formula & symmetry & system & method & result & experimental value \\
\hline
CaGa$_3$Si (1 0 0) surface & I4mm, No. 107 & 9.0 Å thick & GGA-PBE & mean distance to the closest neighbouring atom 2.676 Å; height difference between the highest and lowest nuclei in the film 7.042 Å; shortest interatomic contact 2.455 Å & - \\
bcc palladium & - & - & GGA-PBE & V/N 15.4 Å^3/atom & Pd (Fm-3m): volume = 14.75 Å³/atom (diffraction) \\
Ti2CuAl & Pmmm & (110) surface, 4.6 Å film & WC & work function φ 4.58 eV & - \\
Pb$_2$ZrTaO$_6$ & P4/mmm, No. 123 & nitrogen replacing oxygen (next to 2 Ta), x_N = 4.17% & DFT-LDA & near-Fermi-level density of states (DOS, window half-width ≈ 0.4 eV) 0.327 states/eV per atom & - \\
ordered PtSe$_{1.25}$S$_{0.75}$ & - & ultrathin sheet & GGA-PBEsol & E$_{form}$ -0.38 eV atom⁻¹ & - \\
GeSi$_5$ & P2$_1$/m, No. 11 & - & r²SCAN & calculated VBM–CBM gap 0.74 eV & - \\
hexagonal gallium monotelluride & - & ultrathin sheet, layer number N = 1 & r²SCAN+D3(BJ) & IP 5.51 eV & GaTe (C2/m): ionisation energy = 4.95 eV \\
CsAs$_4$F$_{13}$ & I$\bar{4}$, No. 82 & neutral missing fluorine atom (site 2 of 4), supercell of 36 atoms & GGA-PBEsol & mean outward NN displacement Δr around the defect -0.191 Å; maximum host-atom displacement Δr$_{max}$ 0.203 Å & - \\
ordered ZnSe$_{0.5}$Te$_{0.5}$ & P3m1, No. 156 & - & HSE06@PBE & calculated direct band gap 1.362 eV & ZnSe0.5Te0.5 (alloy, F-43m): band gap = 2.3 eV \\
zirconium diphosphide & Pnma, No. 62 & - & GGA-PBE & cell parameter a 6.504 Å; cell parameter along the b axis 3.521 Å; cell length c 8.804 Å & a = 6.505, b = 3.517, c = 8.757 Å (diffraction, on the paper's own axes) \\
YSc$_2$N$_3$ (10$\bar{1}$0) surface & P$\bar{3}$m1, No. 164 & 5.7 Å thick & GGA-PBE & mean distance to the closest neighbouring atom 2.034 Å; height difference between the highest and lowest nuclei in the film 4.184 Å; shortest interatomic contact 1.991 Å & - \\
In$_2$GaP$_3$ & Cmc2$_1$, No. 36 & - & PET-OMat-S (machine-learned potential) & V/N 24.4 Å^3/atom & - \\